DFT results

rev-vdW-DF2 run on MgAl2HfO6 (P-3m1) finished: volume = 11.2 Å³ per atom
HSEsol run on Hf6HgBi2 (P-62m) finished: volume = 22.1 Å³ per atom
HSEsol run on B20 PtAl (P213), +0.5% uniaxial strain along [110] finished: volume = 14.2 Å³ per atom
SevenNet-0 (machine-learned potential) run on Mg-Mn-Ru compound MgMnRu2 (R-3m), biaxially strained by +3% in the (0001) plane finished: volume = 14.3 Å³ per atom
DFT-PBEsol run on HfGe (hafnium germanide) (Immm) finished: volume = 18.7 Å³ per atom
N12-SX run on LiScPb2O6 (R3) finished: volume = 12.5 Å³ per atom
DFT-PBEsol run on TaFeGa5 (P4/mmm) finished: volume = 15.0 Å³ per atom
DFT-r2SCAN run on ordered Mo3Sn0.5Si0.5 (P4/mmm) finished: volume = 15.7 Å³ per atom
TM run on Ta-Ti-Rh compound TaTiRh2 (P4/mmm) finished: volume = 15.4 Å³ per atom
DFT-PBEsol run on In4NAs3 (P3m1) finished: volume = 24.8 Å³ per atom
PET-OMAD-S (machine-learned potential) run on Hg2Sn4Se5Te (P3m1) finished: volume = 25.7 Å³ per atom
DFT-r2SCAN run on cadmium metaborate (I4/m), uniaxial strain ∥ [001]: -2.4% finished: volume = 10.0 Å³ per atom
DFT-PBEsol run on MnNi5Ga6 (Immm), +2% biaxial strain in the (001) plane (remark: not the ground state) finished: volume = 12.2 Å³ per atom
DFT-r2SCAN run on lithium barium orthosilicate (I-42m) finished: volume = 12.3 Å³ per atom [expt.: Li2BaSiO4 (P63cm): volume = 12.55 Å³/atom (298 K, diffraction)]
HSE06+D3(BJ) run on C8H8OS2 (P-1), biaxially strained by +1.5% in the (001) plane finished: volume = 10.6 Å³ per atom [expt.: unstrained C8H8OS2 (P-1): volume = 10.56 Å³/atom (123 K, diffraction)]
SevenNet-l3i5 (machine-learned potential) run on LiAlTi2O6 (Pmm2) (remark: doubtful: it relaxed to a cell whose proportions differ from the given one's by over 8%) finished: volume = 14.0 Å³ per atom
DFT-HSE06 run on Ca4S3 (calcium sulfide) (R-3m) finished: volume = 26.1 Å³ per atom
DFT (LDA) run on YGe2 (yttrium germanide) (I4/mmm) finished: volume = 20.0 Å³ per atom
DFT-r2SCAN run on Hf-V-In compound Hf2VIn (P4/mmm), biaxially strained by -0.5% in the (001) plane finished: volume = 19.6 Å³ per atom
DFT-HSE06 run on W3Au (Pm-3n), +1.6% uniaxial strain along [111] finished: volume = 15.9 Å³ per atom
PET-OMat-S (machine-learned potential) run on Co-Ag-Cu-In compound Co3AgCu4In4 (P3m1) finished: volume = 15.3 Å³ per atom
DFT-r2SCAN run on BaAl2ZrO6 (barium aluminum zirconium oxide) (P2_1/c), pressurized to 2.5 GPa finished: volume = 13.4 Å³ per atom
vdW-DF2 run on Mn-Fe-Co compound MnFe5Co2 (Pmmm) finished: volume = 12.2 Å³ per atom
DFT-PBEsol run on ZrVSi (zirconium vanadium silicide) (P-62m) finished: volume = 16.0 Å³ per atom [expt.: ZrVSi (P4/nmm): volume = 16.41 Å³/atom (diffraction)]
MS0 run on ReO3-type tungsten trioxide finished: volume = 13.8 Å³ per atom [expt.: WO3 (P21/c): volume = 13.22 Å³/atom (diffraction)]
DFT-PBEsol run on CaMgGa4 (P6/mmm) finished: volume = 19.4 Å³ per atom
MS2 run on Tl2SnSeTe (P2_1/m) finished: volume = 32.4 Å³ per atom
DFT-PBEsol run on TiMn4Al (F-43m) finished: volume = 12.0 Å³ per atom
DFT-PBEsol run on RbScGaF7 (rubidium scandium gallium fluoride) (Amm2), uniaxial strain ∥ [001]: -1.2% finished: volume = 13.3 Å³ per atom
MACE-MPA-0 (machine-learned potential) run on Ba2LuWO6 (P4/mmm), -1% uniaxial strain along [100] finished: volume = 15.1 Å³ per atom
DFT-HSE06 run on Cd3Mg3S2Se4 (P3m1), uniaxial strain ∥ [11-20]: -2% finished: volume = 26.2 Å³ per atom
DFT (LDA) run on SrMgS2 (Pmmn) finished: volume = 22.2 Å³ per atom